Calculated properties

1. orthorhombic CsLi<sub>2</sub>P (space group Pmmn): DFT-r2SCAN calculated band gap 1.3 eV
2. Zr6Si2Al (space group P-62m): DFT-r2SCAN phonon-induced electrical resistivity parallel to the basal plane at 300 K 176.2 μΩ·cm, c-axis ρ<sub>e</sub>-ph at 300 K 55.07 μΩ·cm, electron-phonon interaction constant lambda 0.797, electron mean free path at 300 K 1.979 nm
3. triclinic Pt<sub>3</sub>Se<sub>6</sub>S<sub>2</sub> (space group P1): DFT-HSE06 atomic volume 20 Å^3/atom
4. Hf2ZrTi3Al6 (space group C2/m): DFT-HSE06 atomic volume 18 Å^3/atom
5. tetragonal AgNi<sub>4</sub>Zn<sub>5</sub> (space group P4/mmm): DFT-PBEsol atomic volume 12 Å^3/atom
6. CdZn4Te5 (space group P3m1), +1% biaxial strain in the (0001) plane: bond-order (force field) strain energy per atom 1.425 meV/atom, mean in-plane stress (negative in compression) 0.778 GPa
7. 2H-ZnSe: DFT-r2SCAN atomic volume 23 Å^3/atom; vs measured: volume = 22.39 Å³/atom (diffraction)
8. rock-salt AlN, +1.2% isotropic strain within the (001) plane: MEAM (force field) atomic volume 9 Å^3/atom; vs measured: unstrained AlN (P63mc): volume = 10.43 Å³/atom (diffraction)